wurtzite mercury selenide was studied in Stillinger-Weber (force field), where its volume equals 28.1 Å³/atom. When HgSe (F-43m) is measured, the volume is 28.15 Å³/atom (diffraction).
SnHgCu₂Se₄ (No. 82) (ε_biax = -2% in the (001) plane) was studied in PBEsol+D3(BJ), where its volume equals 23.9 Å³/atom. When unstrained SnHgCu2Se4 (I-42m) is measured, the volume is 24.25 Å³/atom (diffraction).
MoV₂NbSe₆ (No. 146) was studied in RPBE (remark: doubtful: it includes the strain energy of another functional's geometry), where its energy of formation equals -0.46 eV/atom.
GaInScN₃ (No. 164) (cell parameters taken from ScInAlN₃) was studied in PBE, where its lowest optical phonon at the zone centre (negative if imaginary) equals 77.73 cm⁻¹.
SnZrGeSi₃N₈ (No. 160) (ε_[0001] = +2.4%, uniaxial) was studied in GLLB-SC, where its mean electron mass equals 0.20 m_e.
Within PBE, NbV₂TiO₈ (No. 35) is found to have an energy of formation of -2.57 eV/atom.
ordered GaP₀.₂₅As₀.₅Sb₀.₂₅ (No. 8) was studied in PBE, where its energy of formation equals -0.29 eV/atom.
silicon carbide (No. 186) (ε_biax = -0.8% in the (0001) plane) was studied in Tersoff (force field), where its volume equals 9.9 Å³/atom. When unstrained SiC (R3m) is measured, the volume is 10.36 Å³/atom (diffraction).
Within r2SCAN+rVV10, tin selenide (No. 194) (remark: doubtful: it includes the strain energy of another functional's geometry) is found to have an energy of formation of -0.37 eV/atom. Experimentally, SnSe (Pnma) has a formation enthalpy of -92 kJ/mol (298 K).
Within LDA, monoclinic ZrO2 (P21/c) (-1.5% biaxial strain in the (001) plane) (remark: doubtful) is found to have a hole mass (harmonic mean over directions) of 2.632 m_e.
Within PBE+D3(BJ), InSb₃Se₂Te₄ (No. 6) (cell parameters taken from BiSb₃Se₂Te₄) is found to have a mean distance to the nearest neighbour of 2.931 Å and a mean distance from the In site to its 6 nearest neighbours of 2.949 Å.
FeCuBaYO₅ (No. 99) was studied in LDA (remark: doubtful), where its density of states within about 0.2 eV of the Fermi level equals 0.422 states/eV per atom.